Simulation summary

| compound | space group | system | theory | result | measured |
|---|---|---|---|---|---|
| In₃PAs₂ | #156 | ε = +2% along [0001], all other strain components zero | DFT (PBE) | ΔE vs. the undeformed cell 3.464 meV per atom; applied uniaxial stress (σ > 0 for tension) 1.927 GPa | - |
| Sc₅GaN₆ | #123 | biaxial ε∥ = -2%, (001) plane | DFT (PBEsol) | strain component in the direction normal to (001) 1.254 % | - |
| SrCa₂F₆ | #164 | - | DFT (PBEsol) | a 3.921 Å; lattice constant c 9.566 Å; density ρ 3.674 g/cc; nearest-neighbor distance averaged over all atoms 2.349 Å; min. F–1NN distance 2.310 Å; longest F–neighbour distance in the first coordination sphere 2.774 Å | - |
| BaSnO₃ | #74 | +1.6% [001] uniaxial strain | DFT (PBEsol) | V/N 14 Å³/atom | unstrained BaSnO3 (Pm-3m): volume = 13.87 Å³/atom (diffraction) |
| Ga5InP4As2 | Cm | - | PET-OMat-S (machine-learned potential) | ΘD (elastic) 352.4 K | - |
| HfNbVMoO₈ | #47 | - | PET-OMat-S (machine-learned potential) | softest optical mode frequency at q = 0 (negative if unstable) -478.0 cm-1 | - |
| Na₂KScF₆ | #225 | - | DFT (PBE) | computed lowest direct band-gap energy E_dir 5.060 eV | - |
| Hf₂WTiO₈ | #6 | - | SevenNet-l3i5 (machine-learned potential) | V/N 12 Å³/atom | - |
| Te₃MoO₁₂ | #123 | - | DFT (r2SCAN) | me* 0.37 mₑ | - |
| Ru5Co3Al8 | Pmmm | +3.38% shear strain between [010] and [001] | SCAN | DOS near EF (about ±0.4 eV) 0.499 states/eV per atom; ΔE vs. the undeformed cell 5.959 meV per atom; shearing stress 4.643 GPa | - |
| SrMnO3 | Pm-3m | on the lattice of SrVO3 | DFT (LDA) | magnetization M 0.6 μB/atom | - |
| VSnS₂Se₂ | #156 | biaxial ε∥ = +1.6%, (0001) plane | DFT (LDA) | magnetization M 0.2 μB/atom | - |
| HLuO2 | Pmn21 | - | DFT (PBEsol) | softest optical mode frequency at q = 0 (negative if unstable) 82.56 cm-1; ε∞ (isotropic average) 3.813; direction-averaged n(0) 1.953 | - |
| LiAsO₃ | #167 | - | HSE06@PBE | computed bandgap 4.3 eV | - |
| Cu₂Cd | #194 | +1% [11-20] uniaxial strain | DFT (PBEsol) | DOS near EF (about ±0.4 eV) 0.353 states/eV per atom; ΔE vs. the undeformed cell 0.423 meV per atom; applied uniaxial stress (σ > 0 for tension) 1.044 GPa | - |
| YSc2N3 | P4/mmm | - | DFT (LDA) | V/N 12 Å³/atom | - |